Computed values

Mg2Hf2Zr (I4/mmm) was studied in r²SCAN+SOC, where its computed band-gap energy equals 0.00 eV. Measurements on unstrained RuAl (Pm-3m) find a band gap of 0 eV (metallic, no gap). RuAl (I4_1/amd) (keeping the RuPt lattice) was studied in PBEsol, where its computed band-gap energy equals 0.00 eV. ScZnPO (P4/nmm) was studied in HSE06, where its computed band-gap energy equals 1.58 eV. Within SCAN, TiVNb2O8 (Immm) is found to have a computed band-gap energy of 0.00 eV.